Computed values

trigonal AlMoN₂ (space group P-3m1), same cell size and shape as CrMoN₂ by PET-OMat-S (machine-learned potential) (remark: without LO-TO splitting) → highest zone-center phonon 714 cm⁻¹
Al4PAs2Sb (space group I-42m) by GFN1-xTB (tight binding) (remark: without LO-TO splitting) → highest zone-center phonon 416 cm⁻¹
NiSe (space group P42/mmc), +3% uniaxial strain along [001] by PBEsol (remark: without LO-TO splitting) → highest zone-center phonon 313 cm⁻¹
rhombohedral BaCdSn₂O₆ (space group R3) by MACE-MPA-0 (machine-learned potential) (remark: without LO-TO splitting) → highest zone-center phonon 592 cm⁻¹
monoclinic CuSbI₄ (space group P2/m) by vdW-DF2 (remark: without LO-TO splitting) → highest zone-center phonon 150 cm⁻¹
trigonal Co₁₀NiAg (space group P3m1) by PET-OMat-S (machine-learned potential) (remark: without LO-TO splitting) → highest zone-center phonon 290 cm⁻¹
alpha-zirconium (space group P6₃/mmc) by PBE (remark: without LO-TO splitting) → highest zone-center phonon 150 cm⁻¹
Pt2Mo-type VNi₂ (space group Immm), +2% [100] uniaxial strain, lateral dimensions fixed by MEAM (force field) (remark: doubtful: it relaxed to a cell whose proportions differ from the given one's by over 8%; without LO-TO splitting) → highest zone-center phonon 384 cm⁻¹
AlB2-type tantalum diboride (space group P6/mmm), under biaxial strain of +1.5% in the (0001) plane by PBE (remark: without LO-TO splitting) → highest zone-center phonon 744 cm⁻¹
AlGaNAs (space group P-6m2) by vdW-DF-cx (remark: without LO-TO splitting) → highest zone-center phonon 460 cm⁻¹
RbYOSe (space group Pmm2) by PBEsol (remark: without LO-TO splitting) → highest zone-center phonon 415 cm⁻¹
cadmium(II) telluride (CdTe), under biaxial strain of -0.5% in the (110) plane by Stillinger-Weber (force field) (remark: without LO-TO splitting) → highest zone-center phonon 171 cm⁻¹; vs experiment: unstrained CdTe (F-43m): highest zone-centre phonon = 141 cm⁻¹ (Raman scattering)